Simulation summary

Calculations on CuGaSiSe4 [I-4] with HSE06 yield a net moment of 0.00 μB/atom. With r2SCAN, we obtain for Fe14Ga4IrRu4Te4 [P4/mmm] an energy of formation of 0.00 eV/atom. Calculations on Ca2MgTe3 [C2/m] with r2SCAN yield an electronic permittivity by r2SCAN of 6.39. Calculations on germanium dioxide [Fddd] with HSE06 yield an energy of formation of -1.66 eV/atom. Measurements on GeO2 (hexagonal, P3121) find a formation enthalpy of -557.82 kJ/mol (298 K). Calculations on the (100) surface of Sr3Nb2O7 [I4/mmm] with r2SCAN+rVV10 yield a surface energy of 1.35 J/m2. With an optimally tuned hybrid (PBE-based, with a spin-orbit correction), we obtain for In2Se4Te [I4/m] a computed excess of the least direct gap over the band gap, by the optimally tuned hybrid of 0.15 eV. Calculations on As3FePt3Sb3Te2 [P21] with r2SCAN+rVV10 yield a density of 10.15 g/cm³, an energy above competing phases of 52 meV/atom and a cohesive energy of 4.19 eV/atom. With r2SCAN+rVV10, we obtain for Na5SbSe8W [C2] a bulk modulus of 18 GPa. Calculations on ordered Ti3Ge0.5Si0.5(100) surface [P-4] with r2SCAN yield a work function of 3.87 eV. Calculations on γ-Cu9Ga4 with r2SCAN yield a volume of 12.4 Å³/atom. Calculations on BBe2LiS4 [Pmn21] with HSE06 yield a volume of 14.6 Å³/atom. With r2SCAN, we obtain for NiPt [Pm] (remark: the magnetic order is undecided) a largest atomic moment of 1.07 μB, a magnetisation of 0.53 T, a size of the spin polarisation at Fermi level of 43 % and a lead of parallel spins over the best other order of 0.0 meV per magnetic atom. Experimentally, Ni0.5Pt0.5 (alloy, Fm-3m) has an ordered moment of 0.28 μB (for Ni, magnetic diffuse neutron scattering) and a saturation moment per atom of 0.22 μB (average moment per atom). Calculations on B5IrNbPtTi [P-3m1] (without spin polarization) with r2SCAN yield a density of 10.36 g/cm³, a cohesive energy of 6.72 eV/atom and a states at Fermi level of 0.185 per eV per atom. With HSE06, we obtain for In2Se2Te [I41md] a computed least direct gap of 2.20 eV. With r2SCAN+rVV10, we obtain for NaSe2Si [P-1] a net moment of 0.00 μB/atom. With r2SCAN+rVV10, we obtain for Bi2C2HfSc2 [R-3m] a bulk modulus of 69 GPa. With r2SCAN+rVV10, we obtain for the (10-14) surface of AgCuSc2O4 [R-3m] an ionization energy of 4.71 eV. With r2SCAN+rVV10, we obtain for pyrochlore lanthanum cerate a static permittivity of 23.7. Calculations on ThHf7C8 [Fm-3m] with LDA yield a volume of 12.8 Å³/atom. Calculations on P4Si3(010) surface [Pmn21] with r2SCAN yield a surface energy of 0.72 J/m2. With r2SCAN, we obtain for CsSc2Te4Y [R-3m] a shear modulus of 24 GPa and a Young's modulus of 59 GPa. With r2SCAN, we obtain for HfO6Ti2 [Fddd] a mean surface energy of the equilibrium shape of 0.78 J/m², a share of the equilibrium shape on its main form of face of 85 %, a flatness of the equilibrium shape of 1.01, an elongation of the equilibrium shape of 1.2, a sphericity of the equilibrium shape of 0.88 and a formation energy of a 5 nm particle of -3.367 eV per atom. Calculations on O25W8 [P1] with HSE06 yield a computed least direct gap of 2.52 eV. Calculations on ordered Hf0.5Zr0.5O2 [P-1] with r2SCAN yield a density of 7.92 g/cm³, an energy above competing phases of 0 meV/atom and a cohesive energy of 7.67 eV/atom.